Simulation summary

GGA-PBEsol gives Hf7V (P-6m2) (-1% biaxial strain in the (0001) plane) (remark: doubtful: the average over energy may be far from the value at the Fermi level itself, and can even change the other way) a near-Fermi-level density of states (DOS, window half-width ≈ 0.2 eV) of 1.213 states/eV per atom.
When unstrained FePd (CuAu type, P4/mmm) is measured, the ordered moment is 2.9 μB (for Fe, ordered state). GGA-PBE predicts that FePd (R-3m) (-3% biaxial strain in the (0001) plane, other dimensions held) has a near-Fermi-level density of states (DOS, window half-width ≈ 0.2 eV) of 0.709 states/eV per atom, an avg. Fermi velocity v_F of 4.465 10⁵ m/s, a DOS spin polarization near E_F of -58.82 % and a maximum local spin moment of 2.829 Bohr magnetons.
GGA-PBEsol gives Fe5Co2Ni3 (P4/mmm) a near-Fermi-level density of states (DOS, window half-width ≈ 0.2 eV) of 0.934 states/eV per atom, a DOS spin polarization near E_F of -29.10 % and a maximum local spin moment of 2.547 Bohr magnetons.
When Pt2Al3 (P-3m1) at ambient pressure is measured, the melting point is 1527 °C, or 1800 K. r²SCAN gives Pt2Al3 (P-3m1) (at 8 GPa) a near-Fermi-level density of states (DOS, window half-width ≈ 0.2 eV) of 0.158 states/eV per atom and a melting temperature of 1829 K.
SCAN predicts that A15 Mo3Ga (Pm-3n) has a near-Fermi-level density of states (DOS, window half-width ≈ 0.2 eV) of 0.435 states/eV per atom.
AM05 predicts that VAlO3 (R32) (+1.5% biaxial strain in the (0001) plane, other dimensions held) (remark: doubtful: the average over energy may be far from the value at the Fermi level itself, and can even change the other way) has a near-Fermi-level density of states (DOS, window half-width ≈ 0.2 eV) of 0.497 states/eV per atom.
GGA-PBEsol predicts that ReMoO6 (P4/mmm) (at 7.5 GPa) has a near-Fermi-level density of states (DOS, window half-width ≈ 0.2 eV) of 0.154 states/eV per atom.
In the lab, Co (Fm-3m) shows a Young's modulus of 199.7 GPa (β (fcc), 298 K) and a C11 of 225 GPa (298 K). In the lab, Co (P63/mmc) shows a shear modulus of 74.82 GPa (polycrystal, 298 K). GGA-PBEsol gives Co (Fm-3m) a near-Fermi-level density of states (DOS, window half-width ≈ 0.2 eV) of 1.116 states/eV per atom, an avg. Fermi velocity v_F of 3.886 10⁵ m/s, a DOS spin polarization near E_F of -73.31 %, a polycrystalline shear modulus in the Voigt-Reuss-Hill approximation of 121.3 GPa, a Young's modulus E in the Hill approximation of 312.0 GPa and a c11 of 341.8 GPa.